Simulation summary

Ba2ZnMoO6 (Fm-3m), at 4 GPa
functional: DFT (PBE)
remark: doubtful
ε<sub>s</sub>: 35.1

ordered Hf<sub>0.5</sub>Zr<sub>0.5</sub>O<sub>2</sub> (#115), ε = -3% along [001], all other strain components zero
functional: DFT (PBEsol)
ε<sub>s</sub>: 38.5
lab value: Hf0.5Zr0.5O2 (alloy, mixed orthorhombic/tetragonal): static permittivity = 36 (298 K, 10 nm ALD film, oxygen-rich (10 s ozone dose), 1 kHz, zero bias, small-signal capacitance)

strontium hafnium titanium oxide Sr<sub>2</sub>HfTiO<sub>6</sub> (#38)
functional: DFT (PBEsol)
ε<sub>s</sub>: 71.7
lab value: SrHf0.5Ti0.5O3 (alloy): static permittivity = 62.8 (epitaxial film, grown at 750 °C)

matlockite-type BaFI, under uniaxial strain of -0.75% in the [110] direction
functional: DFT (PBE)
ε<sub>s</sub>: 10.0
lab value: unstrained BaFI (P4/nmm): static permittivity = 8.8

lanthanum lutetium oxide (LaLuO<sub>3</sub>) (#156), pressurized to 16 GPa
functional: DFT (PBE)
ε<sub>s</sub>: 17.2
lab value: LaLuO3 (perovskite, Pnma) at ambient pressure: static permittivity = 22 (single crystal)

scandium yttrium nitride ScYN<sub>2</sub> (#156)
functional: DFT (PBE)
ε<sub>s</sub>: 17.1

LiI (P63mc)
functional: DFT (PBEsol)
ε<sub>s</sub>: 5.0
lab value: LiI (Fm-3m): static permittivity = 16.85

rubidium lutetium fluoride RbLuF<sub>4</sub> (#166)
functional: DFT (PBEsol)
ε<sub>s</sub>: 9.2

ScInN2 (R-3m)
functional: r2SCAN meta-GGA
ε<sub>s</sub>: 40.1

otavite (cadmium(II) carbonate)
functional: DFT (PBE)
ε<sub>s</sub>: 10.2

ZrSiC2 (R3m), +1.2% biaxial strain in the (0001) plane
functional: DFT (PBEsol)
remark: doubtful
ε<sub>s</sub>: 20.4

HfZrGe<sub>2</sub>O<sub>8</sub> (#119), (001) biaxial strain, ε = -1.5%
functional: DFT (PBEsol)
ε<sub>s</sub>: 14.3

gallium indium nitride Ga<sub>2</sub>InN<sub>3</sub> (#164)
functional: DFT (PBEsol)
ε<sub>s</sub>: 90.3

KMgYN2 (P-4m2), at 3 GPa
functional: DFT (PBEsol)
ε<sub>s</sub>: 10.2

Mg2ZnO3 (P-3m1), +3% uniaxial strain along [0001], other dimensions held
functional: DFT (PBE)
ε<sub>s</sub>: 18.3

indium scandium fluoride InSc<sub>2</sub>F<sub>9</sub> (#65)
functional: DFT (PBEsol)
ε<sub>s</sub>: 7.7

AlN (Fm-3m)
functional: PBE+D3
ε<sub>s</sub>: 18.8
lab value: AlN (wurtzite, P63mc): static permittivity = 8.8

4H-SiC (P63mc), started as P63mc (form 1)
functional: DFT (PBEsol)
ε<sub>s</sub>: 10.6
lab value: static permittivity = 9.7 (4H, 300 K)

fergusonite yttrium orthoniobate (#15), ε = +2.25% along [001], all other strain components zero
functional: DFT (PBEsol)
ε<sub>s</sub>: 21.9

yttrium scandium aluminum nitride YScAlN<sub>3</sub> (#156)
functional: r²SCAN+D3(BJ)
ε<sub>s</sub>: 37.2

zinc-blende CdS (F-43m), at 2 GPa
functional: DFT (PBE)
remark: doubtful
ε<sub>s</sub>: 9.7
lab value: CdS (P63mc) at ambient pressure: static permittivity = 9.5 (298 K)

magnesium cadmium zinc oxide Mg<sub>2</sub>CdZn<sub>3</sub>O<sub>6</sub> (#8), under uniaxial strain of -0.75% in the [001] direction
functional: r2SCAN meta-GGA
ε<sub>s</sub>: 8.1

yttrium lutetium oxide YLuO<sub>3</sub> (#156), lattice fixed to that of LaLuO<sub>3</sub>
functional: DFT (PBEsol)
ε<sub>s</sub>: 37.6

ZnSO4 (I-4)
functional: DFT (PBEsol)
ε<sub>s</sub>: 4.8